First-principles data

TaNiB (Pnma) by GGA-PBE → formation energy per atom -0.64 eV per atom
SrPtSbF (P4/nmm) by r²SCAN → volume 21.1 A^3/atom
NbI5 (niobium pentaiodide) (P6_3/mmc) by optB86b-vdW → magnetic moment 0.00 Bohr magnetons per atom
Cu(OH)F (Pna21) by HSE → calculated bandgap 4.08 eV
BaLaMn2O6 (P4/mmm) by r²SCAN → mass density 6.75 g/cm3, energy relative to competing phases 13 meV per atom, E_coh 5.75 eV per atom, density of states at the Fermi level 0.10 per eV per atom
BeFeCrO4 (Pnma) by r²SCAN → maximum local moment m_max 3.88 μ_B, saturation magnetization 0.36 T, magnetic energy difference ΔE = E_other − E_FM (lowest-energy other order) -99 meV per magnetic atom
ideal beta-cristobalite beryllium fluoride by r2SCAN+rVV10 → magnetic moment 0.00 Bohr magnetons per atom
NaCdF3 (P-31c) by r²SCAN → mass density 4.31 g/cm3, E_coh 3.59 eV per atom
SrCaF4 (I41/amd) by HSE → calculated bandgap 9.17 eV
LiCo3FeS5 (P1) by r2SCANh → formation energy per atom -0.83 eV per atom
Li4TiS4 (P42/nmc) by r2SCAN+rVV10 → magnetic moment 0.00 Bohr magnetons per atom
Ca6Sn2As (P-62m) by r²SCAN → mass density 3.35 g/cm3, energy relative to competing phases 94 meV per atom, E_coh 3.24 eV per atom
MgMnV2O6 (P1) by r2SCAN+U → volume 10.3 A^3/atom
RbAuI2 (P4/mbm) by HSE → volume 45.8 A^3/atom
Lu2MgSe4 (Fd-3m) by r2SCAN+rVV10 → volume 26.5 A^3/atom
KBiGeS4 (P2_1/c) by r2SCAN+rVV10 → formation energy per atom -0.76 eV per atom
MnI2·2H2O (C2/m) by r2SCAN+U+rVV10 → volume 17.4 A^3/atom
KScW2O8 (potassium scandium tungstate) (C2/c) by r²SCAN → volume 12.4 A^3/atom
WAsOF7 (P1) by r2SCAN+D4 → formation energy per atom -2.58 eV per atom
Ca3Fe2O5Cl2 (I4/mmm) by r²SCAN → maximum local moment m_max 3.59 μ_B, saturation magnetization 0.00 T, magnetic energy difference ΔE = E_other − E_FM (lowest-energy other order) -383 meV per magnetic atom
KCrO2 (potassium chromite) (R3m) by HSE → redshift of the HSE06 gap E_g upon FM alignment of the moments 0.62 eV, E_g (HSE06, FM) 4.34 eV
AgAuOF2 (Pnma) by GGA-PBE → calculated minimum direct band gap 0.75 eV
ZrCo3Si2 (P6/mmm), ion: Cu, by: interstitial by the learned potential PET-MAD (on structures that it relaxed and DFT didn't) → Cu interstitial migration barrier (MLIP) 4.12 eV, 3D migration barrier of interstitial Cu (machine-learning potential) 4.12 eV
K2Au2P2Se6 (C2/m) by r2SCAN+rVV10 → mass density 5.24 g/cm3, energy relative to competing phases -8 meV per atom, E_coh 3.28 eV per atom
LaEuO2Se (Cmcm) by GGA-PBE → volume 20.4 A^3/atom
OsB (I4/mmm) by r²SCAN → formation energy per atom 0.48 eV per atom
Pb3S2I2 (C2/m) by HSE → calculated minimum direct band gap 1.96 eV
LaZnSn2 (I4/mmm) by r²SCAN → mass density 7.11 g/cm3, energy relative to competing phases 30 meV per atom, E_coh 3.54 eV per atom, density of states at the Fermi level 0.36 per eV per atom
LiHS (lithium hydrosulfide) (Ama2) by r²SCAN → volume 15.7 A^3/atom [experimental value: volume 15.90 Å³/atom (diffraction)]
Hf4Ta2O13 (P-1) by HSE → calculated minimum direct band gap 5.09 eV, mass density 10.71 g/cm3, energy relative to competing phases 16 meV per atom
MnVF8 (C2/m) by r2SCAN+U (remark: the magnetic order is undecided) → maximum local moment m_max 3.15 μ_B, saturation magnetization 0.37 T, magnetic energy difference ΔE = E_other − E_FM (lowest-energy other order) 0.0 meV per magnetic atom
LuMn2Si2 (I4/mmm), double counting: fixed, kelvin: 600 by PBEsol+DMFT at 600 K with a fixed double counting → spectral weight on magnetic ions normalised to the total at the poorer edge of the DMFT energy gap, assigned 0 if there is no gap or a broad band sets it 0.0 %, mean long-time local moment on manganese in dynamical mean-field theory 2.0 μ_B